Simulation summary

* TaNbW2 (space group #216), under 6 GPa pressure: GGA-PBE lowest optical phonon at the zone centre (negative if imaginary) 166.0 cm⁻¹
* SnGeSi2O8 (space group #47), under uniaxial strain of +1.6% in the [010] direction: GGA-PBEsol longest distance from O to its first shell of neighbours 2.224 Å, mean transverse strain -0.125 %
* TiPtTe4 (space group P2/m): PBE+D3(BJ) density of states within about 0.2 eV of the Fermi level 0.586 states/eV per atom, spin polarisation near the Fermi level 19.99 %, largest spin moment on one atom 0.188 μB
* TiTaC2 (space group #166): GGA-PBEsol volume 10.5 Å³/atom
* cubic Y2O3 (space group Ia-3), +1.2% biaxial strain in the (001) plane: r²SCAN mean electron effective mass 0.54 m_e
* LaCuAl3 (space group #107): GGA-PBEsol (remark: without LO-TO splitting) highest zone-center phonon frequency 346 cm-1
* wolfram: LAK volume 16.1 Å³/atom; vs measured: volume = 15.85 Å³/atom (diffraction)
* ε-Ag3Sn (space group Pmmn), +3% biaxial strain in the (010) plane: GGA-PBEsol (remark: doubtful) energy relative to the unstrained cell 14.61 meV/atom
* lonsdaleite germanium, under uniaxial strain of +1.6% in the [11-20] direction: Tersoff (force field) energy relative to the unstrained cell 2.630 meV/atom, uniaxial stress, positive in tension 2.296 GPa
* Lu2CoZrO6 (space group Fm-3m): r²SCAN+rVV10 (remark: doubtful) formation energy -2.62 eV/atom
* cubic strontium tin oxide: vdW-DF-C09 formation energy -2.39 eV/atom
* BaGa2As2 (space group #14), -4.5% (010) biaxial strain, out-of-plane dimension fixed: GGA-PBEsol (remark: doubtful) mean electron effective mass 0.34 m_e
* In2AlNSb2 (space group #119): r²SCAN density of states within about 0.2 eV of the Fermi level 0.267 states/eV per atom
* calcite-type FeBO3 (space group R-3c), spins ferromagnetic: r²SCAN (remark: doubtful) theoretical band gap 0.73 eV
* rock-salt lead(II) telluride (space group #225): GGA-PBEsol (remark: doubtful) static dielectric constant 192.8; vs measured: static permittivity = 414 (rock salt)
* CoNi3GeSi3 (space group #6): MACE-MPA-0 (machine-learned potential) shear modulus (Hill average) 76.55 GPa, Young's modulus (Hill average) 198.9 GPa
* InGaP2 (space group #156), +2.4% (0001) biaxial strain, out-of-plane dimension fixed: r²SCAN lowest optical phonon at the zone centre (negative if imaginary) 68.38 cm⁻¹
* Zn2PCl, 2D slab, fixed Zn2PBr cell: GGA-PBE (remark: doubtful) ionization energy 4.21 eV
* trimagnesium diphosphide (space group #224): r²SCAN volume 21.4 Å³/atom; vs measured: volume = 20.75 Å³/atom (diffraction)
* Pb2BiNbO6 (space group #25): MACE-MPA-0 (machine-learned potential) volume 18.0 Å³/atom
* α-aluminium hydride: r²SCANh theoretical smallest direct gap 3.527 eV; vs measured: optical gap = 3.72 eV (powder, UV-vis diffuse reflectance absorption edge)
* Ga4TeSeS2 (space group P3m1), -1% uniaxial strain along [1-100]: optB88-vdW energy relative to the unstrained cell 0.523 meV/atom, uniaxial stress, positive in tension -0.716 GPa
* MnVC2 (space group #187): rSCAN (remark: doubtful) mean Fermi velocity 2.535 10⁵ m/s
* Mn2ZnAl (space group #123), under uniaxial strain of +0.8% in the [001] direction: GGA-PBEsol lattice constant a 2.699 Å, lattice constant c 7.029 Å, density 6.558 g/cm³, mean distance to the nearest neighbour 2.594 Å, shortest distance from Mn to its first shell of neighbours 2.593 Å, longest distance from Mn to its first shell of neighbours 2.699 Å
* tetragonal barium dioxide (space group #139), -1.6% (100) biaxial strain: GGA-PBEsol lowest optical phonon at the zone centre (negative if imaginary) 161.9 cm⁻¹, mean electronic relative permittivity 3.714, long-wavelength refractive index (mean over directions) 1.927; vs measured: unstrained BaO2 (I4/mmm): refractive index = 1.85 (at 589 nm, greatest principal value)
* 10H-SiC (space group P3m1), +2% uniaxial strain along [1-100]: PBE0@PBE theoretical smallest direct gap 4.729 eV; vs measured: unstrained SiC (3C, F-43m): smallest direct gap = 6.0 eV (298 K)
* Al2PAs (space group #166): GGA-PBEsol formation energy -0.30 eV/atom
* NiCu2Al (space group P2/m), +1% biaxial strain in the (001) plane: PET-OMat-S (machine-learned potential) volume 12.2 Å³/atom
* Sn4S5Se3 (space group #8), fixed Mo4S5Se3 cell: GGA-PBE density of states within about 0.4 eV of the Fermi level 0.393 states/eV per atom
* CdPt3 (space group #221): MACE-MPA-0 (machine-learned potential) shear modulus (Hill average) 58.03 GPa, Young's modulus (Hill average) 156.4 GPa, elastic constant C11 220.6 GPa, elastic constant C12 145.7 GPa, elastic constant C44 77.83 GPa, Poisson's ratio (Hill average) 0.347
* In4Se3S (space group #221), under uniaxial strain of +1.5% in the [111] direction: LDA density of states within about 0.2 eV of the Fermi level 0.507 states/eV per atom, energy relative to the unstrained cell 0.422 meV/atom, uniaxial stress, positive in tension 0.526 GPa
* HfNbC2 (space group #187), fixed TaNbC2 cell: GGA-PBE density of states within about 0.2 eV of the Fermi level 0.664 states/eV per atom, mean Fermi velocity 3.162 10⁵ m/s